LiSbHf<sub>2</sub>O<sub>6</sub> [I-42m]; DFT (PBEsol); electron band mass: 0.47 mₑ
InAuO [Cmme], P = 6 GPa; DFT (PBEsol) (remark: doubtful); average Au-site bond length (2 nearest neighbors): 2.012 angstrom
V2CrN3 [Immm]; DFT (PBE) (remark: doubtful); electronic density of states near the Fermi level (within about 0.2 eV): 0.721 states/eV per atom; degree of spin polarisation around E<sub>F</sub>: -38.49 %; maximum site-projected spin moment: 2.110 μB
LaTaN2O [Fmmm], -2% uniaxial strain along [010]; r2SCAN meta-GGA (remark: doubtful); directionally averaged hole effective mass (harmonic mean): 0.318 mₑ
rhombohedral LaAlO3 [R-3c]; HSE06 hybrid DFT; calculated energy band gap: 5.54 eV [expt.: band gap = 5.6 eV (single crystal, optical measurement)]
low quartz (SiO<sub>2</sub>); MACE-MPA-0 (machine-learned potential); mean atomic volume: 13.4 Å3/atom [expt.: volume = 12.55 Å³/atom (diffraction)]
full-Heusler VMn<sub>2</sub>Al; DFT (PBE) (remark: doubtful); electronic density of states near the Fermi level (within about 0.2 eV): 0.730 states/eV per atom; mean Fermi speed: 2.105 10⁵ m/s; degree of spin polarisation around E<sub>F</sub>: -96.02 %; maximum site-projected spin moment: 1.421 μB; directionally averaged bare plasma frequency: 2.872 eV; (ρλ)_avg over directions: 14.00 10⁻¹⁶ Ω m² [expt.: ordered moment = 1.5 μB (L21, for Mn, 298 K, neutron powder diffraction)]
HfCrN2 [P3m1]; r2SCAN meta-GGA; total magnetic moment per atom: 0.68 Bohr magnetons per atom